In experiments on CrVO4 (Cmcm), the optical gap is 2.62 eV (from a Tauc plot for direct transitions, at room temperature, by optical absorption, on a pressed polycrystalline pellet). HSE gives orthorhombic CrVO4 (Cmcm) a calculated band gap of 3.71 eV. r²SCAN gives a (1 0 0)-oriented Fe3Si2O8 surface (P2_1/c) a surface energy of 0.76 J/m2. RPBE predicts that the (101) surface of Pd6B (C2/c) has a surface energy of 1.21 J/m2. r²SCAN predicts that a (1 1 4)-oriented tetragonal DyNbO4 surface has a surface energy of 1.18 J/m2. r²SCAN predicts that Ra3LaMn2O8 (Amm2) (remark: the magnetic order is undecided) has a net magnetic moment of 0.50 μB/atom. r2SCAN+rVV10 predicts that a (0 0 1)-oriented OsAl3 surface (P4_2/mnm) (remark: may be polar) has a surface energy of 2.27 J/m2. r²SCAN predicts that La8MgAl7O24 (Pm-3m) has a formation energy of -3.52 eV/atom. r²SCAN predicts that MoSiB (Cmcm) has a volume of 10.9 Å³/atom. r²SCAN predicts that a (1 0 0)-oriented SrCu2Sn2 surface (C2/m) has a work function of 1.89 eV. r²SCAN gives ZrNi5B2 (C2/m) a volume of 10.5 Å³/atom. r²SCAN predicts that Ac2RuO6 (P21/c) (remark: the magnetic order is undecided) has a net magnetic moment of 0.22 μB/atom. r²SCAN gives the (20-23) surface of Ti4SiN2 (P63/mmc) a work function of 3.53 eV. r²SCAN predicts that Sc2CoP (Amm2) has a bulk modulus of 106 GPa. an independent-particle absorption spectrum (r2SCAN, shifted to HSE06's gap) gives SrNb2O6 (P21/c) (gap: HSE06, wavelength: 589, thickness: 500) a calculated height of the onset of absorption above the band gap of 0.25 eV, a refractive index at 589 nm of 2.19 and a birefringence at 589 nm of 0.122. r²SCAN predicts that Cu3IO4 (Fm-3m) has a net magnetic moment of 0.00 μB/atom. r²SCAN gives SrPbGeO5 (C2/c) a volume of 14.4 Å³/atom. r²SCAN gives the (110) surface of Sc12Ni5Al (Immm) (no spin) a surface energy of 1.43 J/m2. HSE gives InGa2AlO6 (C2/c) a net magnetic moment of 0.00 μB/atom. r²SCAN predicts that Hf15VO32 (Cm) (remark: the magnetic order is undecided) has a net magnetic moment of 0.02 μB/atom. r2SCAN+rVV10 gives Ag4TeSe5 (P-1) a volume of 24.1 Å³/atom. r²SCAN gives a (1 0 -1)-oriented HfNb5C6 surface (C2/m) a work function of 3.52 eV. r²SCAN gives Li2MnN2 (P-3m1) a net magnetic moment of 0.00 μB/atom. r²SCAN gives Cu2CdIn2Se5 (C222_1) a density of 5.65 g/cm³, an energy above competing phases of 5 meV/atom and a cohesive energy of 3.22 eV/atom. r2SCAN+U gives Ba7SrNi8F32 (P1) a formation energy of -3.27 eV/atom. the study of adsorption in HSE06+D4 (starting from r2SCAN's structures) predicts that a (1 0 0)-oriented luzonite Ga3AlAs4 surface has an adsorption energy of S by HSE06+D4 of -0.02 eV. In the lab, K2CO3 (P21/c) shows a formation enthalpy of -1150.2 kJ/mol (powder, 298.15 K, solution calorimetry). r²SCAN predicts that K2CO3 (P63/mmc) has a formation energy of -1.90 eV/atom. r²SCAN gives RhGe32Si31 (P-43m) a formation energy of 0.03 eV/atom. r²SCAN predicts that Ag2B2TeS3 (C2) has a density of 5.39 g/cm³, an energy above competing phases of 145 meV/atom and a cohesive energy of 3.84 eV/atom. r²SCAN predicts that the (001) surface of AlCl3 (C2/m) has a surface energy of 0.02 J/m2. r²SCAN gives K16Na16SnO3(TeO3)15 (P3) a volume of 17.7 Å³/atom. r²SCAN gives AgAl2 (I4/mcm) a bulk modulus of 92 GPa. r2SCAN+rVV10 predicts that CaCd4Te5 (P3m1) has a formation energy of -0.71 eV/atom.